DFT results

Task: estimate the r2SCANh result for MgBe2H6 (C2/m).
Answer: magnetic moment 0.00 μB/atom

Task: estimate the GGA-PBE result for hexagonal VSrTe3 (P6_3/mmc, No. 194).
Answer: magnetic moment 0.24 μB/atom

Task: estimate the r2SCAN+U result for tetragonal Cr2LiF6 (P4_2/mmc, No. 131) (remark: the magnetic order is undecided).
Answer: magnetic moment 0.00 μB/atom

Task: estimate the HSE result for monoclinic CrFeF6 (P2_1/c, No. 14).
Answer: magnetic moment 0.00 μB/atom

Q: What does r²SCAN give for trigonal Ni2TeO6 (P-31m, No. 162)?
A: The magnetic moment is 0.00 μB/atom.

Q: What does r2SCAN+U give for monoclinic VSbO5 (Cc, No. 9)?
A: The magnetic moment is 0.00 μB/atom.

Q: What does r2SCAN+U give for rhombohedral CoLa2Ba2Te2O12 (R-3, No. 148)?
A: The magnetic moment is 0.00 μB/atom.
Measurements on CoLa2Ba2Te2O12 (R-3) find a saturation moment per atom of 0.1105 μB (powder, in a saturating field, 1.3 K, pulsed-field magnetisation).

Q: What does r2SCAN+rVV10 give for monoclinic TaRuNiTe2 (P2_1, No. 4)?
A: The magnetic moment is 0.00 μB/atom.

Q: What does r2SCAN+rVV10 give for K3HS (P21/m)?
A: The magnetic moment is 0.00 μB/atom.

Q: What does r2SCAN+rVV10 give for monoclinic MoIBr3 (P2_1/m, No. 11)?
A: The magnetic moment is 0.00 μB/atom.

Q: What does r²SCAN give for orthorhombic Ni2Y2Si (Immm, No. 71)?
A: The magnetic moment is 0.00 μB/atom.

Task: estimate the r²SCAN result for tetragonal Eu2Sr2Sb2O (I4/mmm, No. 139) (remark: the magnetic order is undecided).
Answer: magnetic moment 2.00 μB/atom

Q: What does r2SCAN+U give for orthorhombic NiLi2TeO6 (Fdd2, No. 43)?
A: The magnetic moment is 0.00 μB/atom.

Q: What does r2SCAN+rVV10 give for tetragonal KCsCl (P4/nmm, No. 129)?
A: The magnetic moment is 0.00 μB/atom.

Q: What does r2SCAN+rVV10 give for orthorhombic IrScS3 (Pnma, No. 62)?
A: The magnetic moment is 0.00 μB/atom.

Q: What does r²SCAN give for hexagonal AuYGe (P-6m2, No. 187)?
A: The magnetic moment is 0.00 μB/atom.

Task: estimate the GGA-PBE result for orthorhombic AlNaCs2Sb2 (Ibam, No. 72).
Answer: magnetic moment 0.00 μB/atom

Task: estimate the r²SCAN result for hexagonal ordered TlW3Te1.5S1.5 (P-62m, No. 189).
Answer: magnetic moment 0.00 μB/atom

Q: What does r²SCAN give for Mg2CdB2 (R-3m)?
A: The magnetic moment is 0.00 μB/atom.

Q: What does r²SCAN give for tetragonal InAu2Y2 (P4/mbm, No. 127)?
A: The magnetic moment is 0.00 μB/atom.

Q: What does r²SCAN give for rhombohedral ScYbS2 (R-3m, No. 166)?
A: The magnetic moment is 0.00 μB/atom.

Q: What does r²SCAN give for monoclinic AgOCN (P2_1/m, No. 11)?
A: The magnetic moment is 0.00 μB/atom.

Q: What does r²SCAN give for CaCu4Ga (P-6m2)?
A: The magnetic moment is 0.00 μB/atom.

Q: What does r²SCAN give for VCoB5 (P-3m1)?
A: The magnetic moment is 0.00 μB/atom.

Task: estimate the r²SCAN result for WOCl4 (I4).
Answer: magnetic moment 0.00 μB/atom

Task: estimate the r2SCANh result for monoclinic AgO.
Answer: magnetic moment 0.00 μB/atom

Q: What does r2SCAN+U+rVV10 give for trigonal WNiRbCl6 (P312, No. 149) (remark: the magnetic order is undecided)?
A: The magnetic moment is 0.11 μB/atom.

Task: estimate the r2SCAN+D4 result for trigonal GeSb2O6 (P312, No. 149).
Answer: magnetic moment 0.00 μB/atom

Q: What does r2SCAN+rVV10 give for monoclinic SnZrRb2S4 (C2/c, No. 15)?
A: The magnetic moment is 0.00 μB/atom.

Q: What does HSE give for tetragonal Ba4AsF11 (I4, No. 79)?
A: The magnetic moment is 0.00 μB/atom.

Task: estimate the r2SCAN+rVV10 result for tetragonal Pt2CoMn (P4/mmm, No. 123).
Answer: magnetic moment 0.00 μB/atom

Task: estimate the r²SCAN result for MnPtBe (Cmcm).
Answer: magnetic moment 0.00 μB/atom